Computed values

We ran r2SCAN on FeGaO3 (Pc) and found that its highest magnetic moment on any atom is 3.79 μB, its Js is 0.00 T and its min(E_non-FM) − EFM is -136 meV per magnetic atom. When FeGaO3 (Pc2_1n, Pna21) is measured, the ordered moment is 4.5 μB (for Fe, Fe2 site). When FeGaO3 (orthorhombic Pc2_1n, Pna21) is measured, the saturation moment per atom is 0.09 μB (ceramic, 5 K, vibrating sample magnetometry). When TcP2O7 (Pa-3) is calculated with r2SCAN, the highest magnetic moment on any atom is 1.68 μB, the Js is 0.00 T and the min(E_non-FM) − EFM is -8 meV per magnetic atom.